Calculated properties

DFT-PBEsol run on tetragonal Cs5CuO2Te in P4/mmm, Hg_Cu defect, site fraction 1/4 (remark: doubtful: the moment doesn't fit the electron count, so bands are partly filled on this k-mesh) finished: theoretical widest gap near the Fermi level = 0.463 eV, theoretical gap between filled and empty levels = 0.000 eV
hybrid DFT (HSE06) run on orthorhombic ordered In0.25Ga0.75P0.25As0.75 in Pmm2, Pb_Ga defect (next to 3 As and 1 P), site fraction 1/12 finished: theoretical widest gap near the Fermi level = 0.688 eV, theoretical gap between filled and empty levels = 0.000 eV
r²SCAN+D3(BJ) run on monoclinic B2F8V in C2/m, neutral Cu_i defect, supercell size: 33 atoms finished: theoretical widest gap near the Fermi level = 1.197 eV, theoretical gap between filled and empty levels = 1.197 eV
r²SCANh run on monoclinic ordered PbZr0.5Ti0.5O3 in Cm finished: theoretical widest gap near the Fermi level = 3.901 eV, theoretical gap between filled and empty levels = 3.901 eV
evGW0@r²SCAN run on anatase titanium(IV) oxide, Pd_Ti defect, 10% Pd doping finished: theoretical widest gap near the Fermi level = 3.464 eV, theoretical gap between filled and empty levels = 3.464 eV [expt.: undoped TiO2 (anatase, I41/amd): band gap = 3.2 eV]
HSE06+D3(BJ) run on triclinic BaBi2F12 in P-1, O_F defect (site 4 of 6), site fraction 1/24 (remark: doubtful: the result may have an error that comes from the set-up or the analysis) finished: theoretical widest gap near the Fermi level = 3.478 eV
DFT-PBEsol run on LaAuSTe in Pbcm, Br substituting for S, 1 in 8 finished: theoretical widest gap near the Fermi level = 0.587 eV, theoretical gap between filled and empty levels = 0.000 eV
hybrid DFT (HSE06) run on InNH5OF4 in P-1, neutral H vacancy (site 2 of 5), 24-atom cell (remark: doubtful) finished: theoretical widest gap near the Fermi level = 3.999 eV
DFT (LDA) run on monoclinic ordered Ga0.875Al0.125P0.875As0.125 in Cm, N_P defect (site 1 of 7), site fraction 1/14 finished: theoretical widest gap near the Fermi level = 0.355 eV, theoretical gap between filled and empty levels = 0.355 eV
hybrid DFT (HSE06) run on orthorhombic Al2BaS2Se2 in Cccm, O_S defect, site fraction 1/8 finished: theoretical widest gap near the Fermi level = 4.230 eV, theoretical gap between filled and empty levels = 4.230 eV
optB88-vdW run on rhombohedral ordered CdSn0.5Si0.5O3 in R3, neutral Cd_Sn defect, supercell size: 40 atoms finished: theoretical widest gap near the Fermi level = 1.171 eV, theoretical gap between filled and empty levels = 0.414 eV
hybrid DFT (HSE06) run on tetragonal ordered Mg0.125Cd0.125Hg0.75S in P-42m, Se_S defect (next to 1 Cd and 3 Hg), site fraction 1/16 finished: theoretical widest gap near the Fermi level = 1.000 eV, theoretical gap between filled and empty levels = 1.000 eV
DFT (r2SCAN) run on pyrite-type tin(IV) oxide, Ni_Sn defect, site fraction 1/16 (remark: doubtful) finished: theoretical widest gap near the Fermi level = 1.400 eV, theoretical gap between filled and empty levels = 1.400 eV [expt.: SnO2 (P42/mnm): band gap = 3.7 eV (n-type)]
hybrid DFT (HSE06) run on orthorhombic PbSe3 in Pnma finished: theoretical widest gap near the Fermi level = 0.440 eV, theoretical gap between filled and empty levels = 0.440 eV
HSE12 run on tetragonal AgIn2PSe2 in I-4m2, S_Se defect, site fraction 1/10 finished: theoretical widest gap near the Fermi level = 1.191 eV, theoretical gap between filled and empty levels = 1.191 eV
DD-r²SCANH run on orthorhombic MgTe3Zn2 in Cmc2_1, neutral v_Te defect (site 3 of 3), supercell size: 24 atoms finished: theoretical widest gap near the Fermi level = 2.044 eV, theoretical gap between filled and empty levels = 2.044 eV
HSE06+D3(BJ) run on triclinic ordered GaTe0.125Se0.625S0.25 in P1, Br_S defect (site 1 of 2), site fraction 1/4 finished: theoretical widest gap near the Fermi level = 0.666 eV, theoretical gap between filled and empty levels = 0.000 eV
DD-RSH-CAM run on rhombohedral Ba3NaO6Ru in R-3c, Cs_Ba defect, site fraction 1/12 (remark: not the ground state) finished: theoretical widest gap near the Fermi level = 2.442 eV, theoretical gap between filled and empty levels = 0.766 eV, net spin moment of the cell = 11 μB, largest spin moment on one atom = 1.992 μB
GW (G0W0 from r²SCAN) run on KNa2Au3P2 in R-3m finished: theoretical widest gap near the Fermi level = 0.484 eV, theoretical gap between filled and empty levels = 0.484 eV
HSE06+D3(BJ) run on InGa3S4 in R3m, Sn substituting for Ga (site 1 of 3), 1 in 12 (remark: doubtful) finished: theoretical widest gap near the Fermi level = 1.231 eV, net spin moment of the cell = 0.250 μB, largest spin moment on one atom = 0.013 μB
hybrid DFT (HSE06) run on triclinic FO4RbS in P-1 finished: theoretical widest gap near the Fermi level = 5.802 eV, theoretical gap between filled and empty levels = 5.802 eV
HSE06+D3(BJ) run on rhombohedral BBe2F2H4NO3 in R3, neutral Be_i defect, supercell size: 52 atoms finished: theoretical widest gap near the Fermi level = 7.034 eV, theoretical gap between filled and empty levels = 7.034 eV [expt.: undoped BBe2F2H4NO3 (R32): optical gap = 8.12 eV (UV absorption edge)]
DD-r²SCANH run on La2Ti2O7 in C2/m finished: theoretical widest gap near the Fermi level = 6.984 eV, theoretical gap between filled and empty levels = 6.984 eV [expt.: La2Ti2O7 (P21): optical gap = 4.0 eV]
DD-r²SCANH run on TaNbO5 in C2 finished: theoretical widest gap near the Fermi level = 4.781 eV, theoretical gap between filled and empty levels = 4.781 eV
DD-PBE0 run on orthorhombic MgO3V in Cmcm, Ti_V defect, site fraction 1/6 (remark: doubtful) finished: theoretical widest gap near the Fermi level = 5.059 eV
DFT (r2SCAN) run on delafossite silver aluminium oxide in R-3m, Y_Ag defect, site fraction 1/7 finished: theoretical widest gap near the Fermi level = 1.673 eV, theoretical gap between filled and empty levels = 0.000 eV [expt.: undoped AgAlO2 (R-3m): optical gap = 3.6 eV (powder, diffuse reflectance)]
r²SCAN0+SOC run on monoclinic Al2InP2Sb in Cm, N_P defect (next to 3 Al and 1 In), site fraction 1/12 finished: theoretical widest gap near the Fermi level = 1.929 eV, theoretical gap between filled and empty levels = 1.929 eV
DFT (r2SCAN) run on rhombohedral CsS2Sc in R-3m finished: theoretical widest gap near the Fermi level = 2.004 eV, theoretical gap between filled and empty levels = 2.004 eV
HSEsol run on scheelite strontium tungsten oxide in I4_1/a finished: theoretical widest gap near the Fermi level = 6.147 eV, theoretical gap between filled and empty levels = 6.147 eV
optPBE-vdW run on triclinic ordered Cd0.8Hg0.2S0.8Se0.2 in P1 finished: theoretical widest gap near the Fermi level = 0.495 eV, theoretical gap between filled and empty levels = 0.495 eV
hybrid DFT (HSE06) run on YInAl2N4 in I-4, neutral Al vacancy (site 1 of 2), 40-atom cell finished: theoretical widest gap near the Fermi level = 0.766 eV, theoretical gap between filled and empty levels = 0.763 eV, net spin moment of the cell = 3 μB, largest spin moment on one atom = 0.539 μB
DD-r²SCANH run on Cd6STe5 in P3m1 finished: theoretical widest gap near the Fermi level = 1.528 eV, theoretical gap between filled and empty levels = 1.528 eV